Simulation summary

Task: estimate the r2SCAN+SOC result for AlB2-type TiB2 in P6/mmm (remark: doubtful).
Answer: intraband plasma frequency ω_p (E ∥ c) 3.514 eV

Q: What does r²SCAN give for hexagonal NiCu in No. 187 (with the lattice vectors of PdCu)?
A: The intraband plasma frequency ω_p (E ∥ c) is 6.506 eV, the directionally averaged resistivity–mean free path product is 6.892 10⁻¹⁶ Ω m², the (ρλ)_ab is 7.149 10⁻¹⁶ Ω m² and the out-of-plane (c-axis) ρλ product is 6.428 10⁻¹⁶ Ω m².

Q: What does r²SCAN give for tetragonal ScRh2Ni in No. 123 (with the lattice vectors of ScRh2Pt)?
A: The intraband plasma frequency ω_p (E ∥ c) is 5.002 eV, the directionally averaged resistivity–mean free path product is 8.661 10⁻¹⁶ Ω m², the (ρλ)_ab is 8.523 10⁻¹⁶ Ω m² and the out-of-plane (c-axis) ρλ product is 8.950 10⁻¹⁶ Ω m².

Q: What does SOGGA give for hexagonal PtAuAg2 in No. 187 (remark: doubtful)?
A: The intraband plasma frequency ω_p (E ∥ c) is 6.131 eV.

Q: What does PBEsol give for tetragonal CaYSb in No. 129 (with the lattice vectors of CaScSb) (remark: doubtful)?
A: The intraband plasma frequency ω_p (E ∥ c) is 1.638 eV and the out-of-plane (c-axis) ρλ product is 38.84 10⁻¹⁶ Ω m².

Task: estimate the r2SCAN+rVV10 result for delafossite PdCoO2 in R-3m (at 2.5 GPa) (remark: doubtful).
Answer: intraband plasma frequency ω_p (E ∥ c) 0.248 eV
In the lab, PdCoO2 (R-3m) shows a plasma energy of 0.285 eV (along c, at room temperature, from a fit to reflectance spectra, on a single crystal).

Q: What does PBEsol give for tetragonal NbW2Au3 in No. 123 (remark: doubtful)?
A: The intraband plasma frequency ω_p (E ∥ c) is 5.087 eV and the out-of-plane (c-axis) ρλ product is 14.77 10⁻¹⁶ Ω m².

Task: estimate the PBEsol result for tetragonal RuPtAl2 in No. 123.
Answer: intraband plasma frequency ω_p (E ∥ c) 5.056 eV, directionally averaged resistivity–mean free path product 19.86 10⁻¹⁶ Ω m², (ρλ)_ab 21.00 10⁻¹⁶ Ω m², out-of-plane (c-axis) ρλ product 17.91 10⁻¹⁶ Ω m², VRH Poisson's ratio 0.279 and polycrystalline longitudinal sound velocity 5.854 km/s

Task: estimate the r²SCAN result for rhombohedral YZr2 in No. 166 (remark: doubtful).
Answer: intraband plasma frequency ω_p (E ∥ c) 3.307 eV

Task: estimate the PBEsol result for tetragonal Zr2VC2N in No. 139.
Answer: intraband plasma frequency ω_p (E ∥ c) 5.634 eV, directionally averaged resistivity–mean free path product 9.658 10⁻¹⁶ Ω m², (ρλ)_ab 10.17 10⁻¹⁶ Ω m², out-of-plane (c-axis) ρλ product 8.780 10⁻¹⁶ Ω m², VRH Poisson's ratio 0.218 and polycrystalline longitudinal sound velocity 8.511 km/s

Task: estimate the r²SCAN result for tetragonal Ir3Ga in No. 123 (remark: doubtful).
Answer: intraband plasma frequency ω_p (E ∥ c) 5.221 eV

Q: What does r²SCAN give for tetragonal NbW2Pd3 in No. 123 (remark: doubtful)?
A: The intraband plasma frequency ω_p (E ∥ c) is 5.371 eV and the out-of-plane (c-axis) ρλ product is 11.24 10⁻¹⁶ Ω m².